Computed values

LuNi5 (P6/mmm) (+3.38% shear strain between [0001] and [11-20]) was studied in PBE, where its net spin moment equals 0.26 μB per atom.

ordered Ge0.25Si0.75 (P3m1) (-3% biaxial strain in the (0001) plane) was studied in r²SCAN (remark: without LO-TO splitting), where its ω_max(Γ) equals 530 cm^-1. As measured, Ge0.25Si0.75 (diamond-type random alloy, Fd-3m) has a highest zone-centre phonon of 502 cm⁻¹ (film, 300 K, Raman scattering).

Within PBE, Si4Ta3Zr (Pmm2) is found to have an E_f of -0.30 eV per atom.

Within LDA, HfN6Ti5 (C2/m) (+1.6% biaxial strain in the (010) plane) is found to have a unit cell dimension a of 10.08 Å, a unit-cell parameter b of 2.970 Å, a c of 8.602 Å, a mass density of 7.158 g/cm³, a nearest-neighbor distance averaged over all atoms of 2.099 Å and a shortest Hf–neighbor distance in the first coordination shell of 2.167 Å.

Within r2SCAN+rVV10, Ge2HfNbO6 (P4/mmm) is found to have a density of states within about 0.2 eV of the Fermi energy of 0.350 states/eV per atom.

Pb7SSe3Te3 (Cm) was studied in PBEsol, where its atomic volume equals 30.2 Å³ per atom.

Within PBE, La5O9Y (P3m1) (-1.2% biaxial strain in the (0001) plane) is found to have a unit cell dimension a of 3.852 Å, a c of 18.65 Å, a mass density of 6.426 g/cm³, a nearest-neighbor distance averaged over all atoms of 2.389 Å, a shortest La–neighbor distance in the first coordination shell of 2.320 Å and a longest La–X distance (X = first-shell neighbor) of 2.688 Å.

Within PBEsol, Sc3C2Br (P-3m1) is found to have an average electron effective mass of 0.34 m0.

tetragonal diplatinum silicide was studied in WC, where its atomic volume equals 15.4 Å³ per atom. Experiment gives it a volume of 15.49 Å³/atom (diffraction).

Within HSE06, Al2BInN4 (Pm) (on the lattice of GaAl2BN4) is found to have a computed lowest direct band-gap energy E_dir of 3.867 eV.

Within PBEsol, macedonite (lead titanium oxide) is found to have a nearest-neighbor distance averaged over all atoms of 1.991 Å, a unit cell dimension a of 3.862 Å and a shortest interatomic distance involving Pb of 2.493 Å. In the lab, PbTiO3 (P4mm) shows a = 3.896 Å (perovskite cell, c/a 1.063).

Within PET-MAD-S 1.6 (machine-learned potential), Na2NiO2 (Immm) is found to have a minimum optical phonon frequency ω_min at the Γ point (imaginary modes negative) of 144.4 cm^-1.

Mn2PCl (P4mm) was studied in PBE (remark: doubtful), where its density of states within about 0.4 eV of the Fermi energy equals 0.356 states/eV per atom.

Ge4Hf2NbTa (Pmmm) (-1.2% biaxial strain in the (001) plane) was studied in PBEsol, where its unit cell dimension a equals 3.703 Å, its unit-cell parameter b equals 4.767 Å, its c equals 7.752 Å, its mass density equals 11.18 g/cm³, its nearest-neighbor distance averaged over all atoms equals 2.664 Å and its shortest Ge–neighbor distance in the first coordination shell equals 2.646 Å.

Within rev-vdW-DF2, WMo3S8 (Pm) is found to have an E_f of -0.87 eV per atom.

Within PBE, Co3RuSi8 (C2/m) is found to have a density of states within about 0.4 eV of the Fermi energy of 0.427 states/eV per atom.